Simulation summary

When Al4 As3 B1 Sb2 [Cm, No. 8] is calculated with PBEsol, the bulk modulus is 71 GPa.
We ran r2SCAN on Cu4 Ni1 [I4/m, No. 87] ((001)-plane biaxial strain: +1.2%) and found that its lowest optical phonon at the zone centre (negative if imaginary) is 165.1 cm⁻¹.
When ordered ZrSSe₀.₅Te₀.₅ [P3m1, No. 156] is calculated with rVV10, the formation energy is -1.4 eV per atom.
We ran r2SCAN on ordered Ge₀.₅Si₂.₅N₄ [F4̄3m, No. 216] (remark: without LO-TO splitting) and found that its highest zone-center phonon frequency is 989 cm⁻¹.
When Be1 Mg3 Se4 [P4̄3m, No. 215] is calculated with PBEsol, the hole mass (harmonic mean over directions) is 0.516 m_e, the shear modulus (Hill average) is 20.02 GPa, the Young's modulus (Hill average) is 53.47 GPa, the highest zone-centre vibration of the computed cell is 441.2 cm⁻¹, the energy of mixing from MgSe and BeSe in the F-43m structure is 42.89 meV/atom and the Poisson's ratio (Hill average) is 0.336.
When ZrSb2 [I4/mcm] is calculated with MACE-MPA-0 (machine-learned potential), the volume is 25 Å³ per atom. Experimentally, ZrSb2 (Pnnm) has a volume of 24.13 Å³/atom (diffraction).
When Sc2 Y1 [I4/mmm, No. 139] is calculated with PBEsol, the density of states within about 0.2 eV of the Fermi level is 1.746 states/eV per atom, the mean Fermi velocity is 2.523 10⁵ m/s, the Drude plasma energy (mean over directions) is 3.678 eV, the Drude plasma energy (in the basal plane) is 3.962 eV, the Drude plasma energy (along c) is 3.032 eV and the resistivity times mean free path, ρλ (mean over directions) is 10.71 10⁻¹⁶ Ω m².
When Hg6 S1 Se4 Te1 [P3m1, No. 156] is calculated with Stillinger-Weber (force field), the elastic constant C44 is 16.67 GPa, the Poisson's ratio (Hill average) is 0.344, the longitudinal speed of sound in a polycrystal is 3.025 km/s, the transverse speed of sound in a polycrystal is 1.473 km/s and the elastic Debye temperature is 161.4 K.
When Ir1 Sb1 [P6₃/mmc, No. 194] ([11̄00] axis strained uniaxially by +1.2%) is calculated with HSE06, the density of states within about 0.2 eV of the Fermi level is 0.352 states/eV per atom, the mean Fermi velocity is 9.848 10⁵ m/s, the energy relative to the unstrained cell is 1.703 meV/atom and the uniaxial stress, positive in tension is 2.238 GPa.
When O1 S2 W1 [P6/mmm, No. 191] is calculated with HSE06, the elastic constant C33 is 431.0 GPa, the elastic constant C44 is 39.29 GPa, the highest zone-centre vibration of the computed cell is 509.1 cm⁻¹, the Poisson's ratio (Hill average) is 0.235, the longitudinal speed of sound in a polycrystal is 6.509 km/s and the transverse speed of sound in a polycrystal is 3.830 km/s.
We ran PBEsol on ordered CaSe₀.₇₅Te₀.₂₅ [I4/mmm, No. 139] and found that its elastic constant C13 is 17.47 GPa, its elastic constant C33 is 112.1 GPa, its elastic constant C44 is 24.52 GPa, its Poisson's ratio (Hill average) is 0.231, its longitudinal speed of sound in a polycrystal is 4.721 km/s and its transverse speed of sound in a polycrystal is 2.792 km/s.
When C5 Si3 Ti2 [Imm2, No. 44] is calculated with r2SCAN, the computed smallest direct gap is 1.344 eV.